First-principles data

compound & space group & case & theory & remark & result & experimental value \\
\hline
orthorhombic Cr2ThB6 & Immm, #71 & - & r2SCAN & - & lattice parameter a 3.106 angstrom; unit-cell parameter b 6.554 angstrom; c-axis lattice parameter 8.341 angstrom & a = 3.158, b = 6.591, c = 8.364 Å (diffraction, on the paper's own axes) \\
V2F3Br3 & - & 2D slab & PBE & - & net magnetization 0.5 Bohr magnetons per atom & - \\
MoW2N3 & R32 & neutral B interstitial, 24-atom cell & revTPSS & - & D(E) averaged from about 0.4 eV below to about 0.4 eV above E_F 0.434 states/eV per atom & - \\
monoclinic ordered W0.5Mo0.5S1.5Se0.5 & Pm, #6 & 2D slab, layer number N = 1 & vdW-DF-cx & doubtful: it includes the strain energy of another functional's geometry & formation energy -0.9 eV atom⁻¹ & - \\